forsterite (Mg$_{2}$SiO$_{4}$) (Pnma), geometry optimized with r2SCAN | HISS | theoretical band gap: 7.83 eV [expt.: band gap = 8.4 eV (forsterite, single crystal)]
triclinic LiSrAl$_{3}$N$_{4}$ (P$\bar{1}$), geometry optimized with r2SCAN | QSGW | theoretical band gap: 5.74 eV [expt.: band gap = 4.7 eV]
monoclinic TiCl$_{4}$ (P2$_{1}$/c) | r2SCAN+D4 | theoretical band gap: 3.66 eV
tetragonal Tl$_{2}$TeBr$_{6}$ (P4/mnc) | r2SCANh | theoretical band gap: 2.79 eV [expt.: optical gap = 2.06 eV (optical)]
alpha-FeP4 (P21/c) | DFT-PBE | theoretical band gap: 0.88 eV [expt.: band gap = 0.32 eV (monoclinic, 300 K, thermal gap, twice the resistivity activation energy, resistivity vs temperature)]
fluorite-type TbO$_{2}$, 4f electrons not frozen in the core | r2SCAN0 | theoretical band gap: 3.44 eV [expt.: optical gap = 2.0 eV (for charge transfer from O 2p to Tb 4f, at an unstated temperature, by diffuse reflectance)]
monoclinic LaVO$_{4}$ | DFT-HSE06 | theoretical band gap: 5.27 eV [expt.: band gap = 3.4 eV (monoclinic monazite, powder, 300 K, diffuse reflectance)]
BaIn2O4 (P21/c) | r2SCAN0 | theoretical band gap: 3.92 eV [expt.: band gap = 2.8 eV (monoclinic, powder, diffuse reflectance)]
orthorhombic BaZnOS (Cmcm), geometry optimized with r2SCAN | HSE06 with spin-orbit coupling | theoretical band gap: 3.40 eV [expt.: optical gap = 3.9 eV (give or take 0.3, at an unstated temperature, by diffuse-reflectance spectroscopy)]
c-BN | RPBE | theoretical band gap: 4.48 eV [expt.: band gap = 6.0 eV (cubic)]
sphene (CaTiSiO$_{5}$) (C2/c) | DFT-HSE06 | theoretical band gap: 4.73 eV
cubic AgSbO$_{3}$ (Fd$\bar{3}$m), geometry optimized with r2SCAN | HISS | theoretical band gap: 3.12 eV [expt.: band gap = 2.3 eV (powder, spectroscopic ellipsometry)]
orthorhombic CaSiN$_{2}$ | revPBE+D3 | theoretical band gap: 3.70 eV [expt.: optical gap = 4.16 eV (orthorhombic, powder, diffuse reflection spectrum)]
monoclinic Pb$_{2}$Nb$_{2}$O$_{3}$(SeO$_{3}$)$_{4}$ (C2/c) | B3LYP | theoretical band gap: 4.45 eV [expt.: Pb2Nb2O3(SeO3)4 (monoclinic): band gap = 3.15 eV]
defect chalcopyrite HgIn2Te4 (I-4), on the r2SCAN+rVV10 structure | QSGW with the vertex | theoretical band gap: 1.51 eV [expt.: band gap = 0.86 eV (defect chalcopyrite, 298 K, structure assignment uncertain)]
Cs2ZnSn3Se8 (P212121), on the r2SCAN+rVV10 structure | HSE06 with spin-orbit coupling | theoretical band gap: 1.93 eV [expt.: band gap = 2.12 eV (orthorhombic)]
ilmenite NaBiO3 (R-3), on the r2SCAN structure | evGW0 | theoretical band gap: 3.26 eV [expt.: band gap = 2.53 eV]
cubic SiP$_{2}$O$_{7}$ (Pa$\bar{3}$) | r2SCAN0 | theoretical band gap: 9.35 eV
antifluorite Mg$_{2}$Sn | B3LYP | theoretical band gap: 0.55 eV [expt.: band gap = 0.36 eV]
cubic SrF$_{2}$, geometry optimized with r2SCAN | mBJ | theoretical band gap: 10.79 eV
beta-K$_{3}$AlF$_{6}$ (I4/m) | PBE+D3 | theoretical band gap: 6.64 eV
KZn4(BO3)3 (P2/c) | DFT-HSE06 | theoretical band gap: 4.68 eV
Zn2GeO4 (R-3), on the r2SCAN structure | evGW0 | theoretical band gap: 5.30 eV [expt.: band gap = 4.68 eV]
HoFeO$_{3}$ perovskite | DFT-HSE06 (remark: 4f levels left out) | theoretical band gap: 3.65 eV [expt.: optical gap = 2.07 eV (taking the gap as direct, at room temperature, from a Tauc plot of absorbance, on a polycrystal)]
spinel HgCr$_{2}$S$_{4}$ | r2SCAN, corrected for spin-orbit coupling | theoretical band gap: 0.39 eV [expt.: optical gap = 1.4 eV (optical absorption edge)]
2H-WSe2 (P63/mmc), on the r2SCAN+rVV10 structure | G₀W₀@r2SCAN | theoretical band gap: 1.50 eV [expt.: band gap = 1.2 eV (2H, bulk, indirect)]
perovskite DyFeO$_{3}$ | PBE0 (remark: 4f levels left out) | theoretical band gap: 4.40 eV [expt.: DyFeO3 (Pnma): band gap = 2.1 eV (nanostructure)]
monoclinic K$_{2}$CuGa$_{3}$Se$_{6}$ (C2/c) | DFT-HSE06 | theoretical band gap: 2.30 eV
monoclinic Cs$_{2}$SnP$_{2}$Se$_{6}$ (P2$_{1}$/c), geometry: r2SCAN-rVV10 | LC-ωPBE | theoretical band gap: 7.39 eV [expt.: band gap = 2.06 eV (monoclinic)]
EuVO4 (I41/amd), on the r2SCAN structure | DFT-HSE06 | theoretical band gap: 3.33 eV
monoclinic LiSrBO$_{3}$ (P2$_{1}$/c) | r2SCAN0 | theoretical band gap: 7.40 eV [expt.: LiSrBO3 (P21/c): optical gap = 5.81 eV (powder, sol-gel phosphor host, Gd-doped samples studied, diffuse reflectance)]
cubic BaSrTi$_{2}$O$_{6}$ (Fm$\bar{3}$m), geometry optimized with r2SCAN | DD-r2SCANH with spin-orbit coupling | theoretical band gap: 3.61 eV [expt.: Ba0.5Sr0.5TiO3 (alloy, Pm-3m): optical gap = 3.96 eV (film)]